At the DFT (r2SCAN) level, rhombohedral Sc4Rh2PdIn in R-3m shows a calculated bandgap of 0.00 eV.
According to hybrid DFT (HSE06), monoclinic K2NaYBr6 in P21/c has a calculated bandgap of 5.77 eV.
At the hybrid DFT (HSE06) level, matlockite-type europium oxychloride shows a calculated bandgap of 2.54 eV.
At the DFT (r2SCAN) level, tetragonal YPdPt4Al2 in I4/mmm shows a calculated bandgap of 0.00 eV.
At the hybrid DFT (HSE06) level, trigonal YGaNpO6 in P-31c shows a calculated bandgap of 3.78 eV.
At the hybrid DFT (HSE06) level, monoclinic Na3Bi2ScO6 in C2/m shows a calculated bandgap of 2.72 eV.
According to hybrid DFT (HSE06), monoclinic Na2SrMg(PO4)2 in C2/c has a calculated bandgap of 7.12 eV.
At the DFT (r2SCAN) level, rhombohedral Ca3Pd2Ga7 in R-3m shows a calculated bandgap of 0.00 eV.
According to hybrid DFT (HSE06), PmScS3 in Pnma (remark: 4f levels left out) has a calculated bandgap of 2.88 eV.
At the hybrid DFT (HSE06) level, monoclinic BSF in P21/m shows a calculated bandgap of 4.08 eV.
According to DFT (r2SCAN), trigonal cobalt(III) sulfide (Co2S3) in P-31c has a calculated bandgap of 0.00 eV.
According to hybrid DFT (HSE06), monoclinic RbK2BAs2 in C2/c has a calculated bandgap of 2.07 eV.
According to hybrid DFT (HSE06), La5ScSe6 in C2/m has a calculated bandgap of 0.00 eV.
According to DFT (r2SCAN), orthorhombic IrGe2 in Cmce has a calculated bandgap of 0.00 eV.
At the GW (G₀W₀@r²SCAN) level, rhombohedral barium hexafluoronickelate(IV) (BaNiF6) in R-3m shows a calculated bandgap of 5.12 eV.
At the hybrid DFT (HSE06) level, tetragonal LiAcPH in P4/nmm shows a calculated bandgap of 1.23 eV.
According to hybrid DFT (HSE06), cubic CoRuP in F-43m has a calculated bandgap of 0.00 eV.
According to hybrid DFT (HSE06), tetragonal NiPd5Se in P4/mmm has a calculated bandgap of 0.00 eV.
At the GW (G₀W₀@r²SCAN) level, rhombohedral indium monotelluride (InTe) in R-3m shows a calculated bandgap of 1.21 eV. As measured, InTe (I4/mcm) has a band gap of 0.22 eV (polycrystal, optical absorption).
According to hybrid DFT (HSE06), triclinic C9H11N3S2 in P-1 has a calculated bandgap of 3.11 eV.
At the hybrid DFT (HSE06) level, HgAlSeBr in P3m1 shows a calculated bandgap of 2.24 eV.
At the hybrid DFT (HSE06) level, monoclinic K3VO2(SO4)2 in P21 shows a calculated bandgap of 5.26 eV.
At the hybrid DFT (HSE06) level, trigonal BaBePH in P3m1 shows a calculated bandgap of 2.08 eV.
At the hybrid DFT (HSE06) level, orthorhombic Ga5As2PS3 in Pmm2 shows a calculated bandgap of 2.06 eV.
According to hybrid DFT (HSE06), orthorhombic BaLaCuSe3 in Pnma has a calculated bandgap of 1.94 eV.
At the DFT (r2SCAN) level, Pt3TeO8 in P63mc shows a calculated bandgap of 0.40 eV.
According to DFT (r2SCAN), monoclinic TlMnTc2O8 in C2/m has a calculated bandgap of 0.00 eV.
At the hybrid DFT (HSE06) level, orthorhombic CsCuHfS3 in Cmcm shows a calculated bandgap of 1.67 eV. Measurements on it find a band gap of 1.7 eV (powder, diffuse reflectance).
At the hybrid DFT (HSE06) level, triclinic Rb2CaSi4O10 in P-1 shows a calculated bandgap of 6.04 eV.
At the r²SCAN+rVV10 level, tetragonal CsRbCa2Bi2 in P4mm shows a calculated bandgap of 1.45 eV.
According to DFT (r2SCAN), tetragonal Sr2NiPt4Ge3 in P-4m2 has a calculated bandgap of 0.00 eV.
At the hybrid DFT (HSE06) level, praseodymium ruthenate pyrochlore (remark: 4f levels left out) shows a calculated bandgap of 1.56 eV. In experiments on it, the band gap is 0.25 eV (at an unstated temperature, from the optical conductivity).